Simulation summary

KInSe2 [C2/c] / PBE+D3 (remark: it relaxed far from the starting structure) / lattice constant a: 11.420 Å / lattice constant b: 11.440 Å / lattice constant c: 15.359 Å / cell angle β: 96.91 degrees
hexagonal Sc₅Ga₃ [P6₃/mcm] / PET-OMat (a learned potential that was trained on PBE), at its own relaxed structure and not DFT's / formation energy: -0.5 eV/atom; vs experiment: formation enthalpy -475 kJ/mol (give or take 0.021, by high-temperature direct synthesis calorimetry)
orthorhombic SrTa₂O₆ [Pnma] / optB88-vdW / theoretical least direct gap: 3.36 eV; vs experiment: band gap 4.4 eV (orthorhombic)
tetragonal ErAu₂ [I4/mmm] / PBE0 / lattice constant a: 3.687 Å / lattice constant c: 8.968 Å; vs experiment: a = 3.665, c = 8.932 Å (CaC2 type)
rhombohedral LaAlO₃ / RPBE / formation energy: -3.1 eV/atom; vs experiment: formation enthalpy -3588 kJ/mol for La2Al2O6, or -3.7185 eV/atom (298 K)
chalcopyrite ZnSnSb₂ / DFT (r2SCAN) / formation energy: -0.1 eV/atom
monoclinic LaVI₅O₁₆ [P2₁/c] / DFT (r2SCAN) / net magnetic moment: 0.0 μB/atom
B20 PtAl [P213] / PET-OMat (a learned potential that was trained on PBE), at its own relaxed structure and not DFT's / volume: 15 Å³/atom